First-principles data

Sc₂YAlO₆ (R3) | DFT (r2SCAN) | calculated bandgap energy 4.92 eV
CGe4Si7 (Cm) | DFT-PBEsol | isotropic aggregate VS 3.940 km/s | Debye temperature derived from elastic moduli 488.5 K
In2Al4NSb5 (P3m1) | PET-OMAD-S (machine-learned potential) | lowest ω_opt(Γ) (< 0 if imaginary) -204.6 1/cm
Ga₅AlP₄As₂ (P3m1) | DFT-PBE | elastic constant C13 25.84 GPa | elastic constant C33 159.5 GPa | elastic constant C44 39.40 GPa
MgZnCl4 (C2/m), -0.8% biaxial strain in the (100) plane | PBE+D3(BJ) | longest Cl–neighbour distance in the first coordination sphere 2.494 Å | εzz (z normal to the (100) plane) 0.511 %
Co₃NiAl₄ (R3), -1.5% uniaxial strain along [11-20] | MEAM (force field) | volume 12.3 Å³/atom
Al₂B₂N₃P (Pmm2) | DFT-PBE | DOS within ~0.2 eV of EF 0.165 states/eV per atom
ordered W₀.₂₅Mo₀.₇₅S₂ (Pmm2), at 4.5 GPa | GFN1-xTB (tight binding) | volume 16.4 Å³/atom
α-Si₃N₄, -1% biaxial strain in the (10-10) plane | GFN1-xTB (tight binding) | volume 11.3 Å³/atom; vs experiment: unstrained Si3N4 (P31c): volume 10.49 Å³/atom (diffraction)
GeSi2N4 (P21/m), +0.8% uniaxial strain along [001] | DFT-PBE | volume 11.3 Å³/atom
LaFeS₃ (Pm3̄m) | DFT (r2SCAN) | total magnetic moment per atom 0.65 μB per atom
ordered Si₀.₅Ge₀.₅ (P6̄m2), -1.5% biaxial strain in the (10-10) plane, other dimensions held | DFT-PBEsol (remark: without LO-TO splitting) | highest optical phonon frequency at Γ 483 1/cm; vs experiment: Si0.5Ge0.5 (diamond-type random alloy, Fd-3m): highest zone-centre phonon 490 cm⁻¹ (film, 300 K, Raman scattering)